| Formula | Space group | System | experiment | Functional | Remark | Calculated Eg [eV] |
|---|---|---|---|---|---|---|
| ZnBa₂As₂ | Ibam, orthorhombic | - | - | HSE | - | 1.17 |
| In₂CdGeN₄ | I4̄2m, tetragonal | - | - | DD-r2SCANH with spin-orbit coupling | - | 1.22 |
| Sn₈Ge₇VF₄₈ | Fmmm, orthorhombic | - | - | r2SCAN0 | - | 3.72 |
| Nb₂₄Si₄₈N | C2, monoclinic | spin-unpolarized | - | r²SCAN | - | 0.00 |
| weberite-type TaHo₃O₇ | - | - | - | HSE | 4f levels left out | 5.17 |
| Cu4In3AlSe8 | P1 | - | CuIn0.75Al0.25Se2 (alloy, I-42d): band gap = 1.2 eV (film, optical transmission) | HSE | - | 1.11 |
| CuScTeS | P3m1 | - | - | HSE | - | 1.16 |
| Th2S3-type Ti2O3 | Pnma | - | Ti2O3 (α, R-3c): band gap = 0.1 eV (approximate value) | HSE | - | 0.88 |
| La3Ni3Si7 | Amm2 | - | - | r²SCAN | - | 0.00 |
| AlMg₃₀CuO₃₂ | P4/mmm, tetragonal | - | - | HSE | - | 3.57 |
| Si₂ON₂ | Cmc2₁, orthorhombic | start: r²SCAN | - | GW (G0W0 from r2SCAN) | - | 7.63 |
| Nb₂PbO₆ | C2/c, monoclinic | - | - | HSE | - | 3.97 |